First-principles data

When HfTiCAs in P4/mmm is calculated with SevenNet-0 (machine-learned potential), the B0 is 192 GPa.

When GaSc2N3 in I4/mmm (-1.5% uniaxial strain along [001]) is calculated with PBEsol, the B0 is 216 GPa.

We ran PBE+D4 on RbCs3H4 in Pm-3m and found that its B0 is 10 GPa.

When L10 ZnPt in P4/mmm is calculated with r2SCAN, the B0 is 198 GPa.

We ran PBEsol on hcp Hf in P63/mmc (at 3 GPa) and found that its B0 is 125 GPa. Experiment gives Hf (P63/mmc) at ambient pressure a bulk modulus of 109 GPa.

We ran PBEsol on hcp Mg in P63/mmc and found that its B0 is 38 GPa. Experiment gives it a bulk modulus of 34.1 GPa (hcp).

We ran PBEsol on zincblende aluminum arsenide (-0.75% biaxial strain in the (110) plane) and found that its B0 is 75 GPa. In experiments on unstrained AlAs (zincblende, F-43m), the bulk modulus is 77 GPa.

When antifluorite Mg2Ge in Fm-3m (at 3 GPa) is calculated with PBEsol, the B0 is 65 GPa. In the lab, Mg2Ge (Fm-3m) at ambient pressure shows a bulk modulus of 54.6 GPa (single crystal, from measured single-crystal elastic constants).

We ran PET-OMAD-S (machine-learned potential) on GaRh in P213 and found that its B0 is 177 GPa.

When lithium zirconium nitride (Li2ZrN2) in P-3m1 (+0.8% biaxial strain in the (0001) plane) is calculated with PBEsol, the B0 is 135 GPa.

When B2 RuTi is calculated with PET-MAD-S 1.6 (machine-learned potential), the B0 is 167 GPa.

We ran PBEsol on zincblende cadmium selenide (+0.8% biaxial strain in the (001) plane) and found that its B0 is 51 GPa. As measured, unstrained CdSe (P63mc) has a bulk modulus of 53.2 GPa (ultrasonics).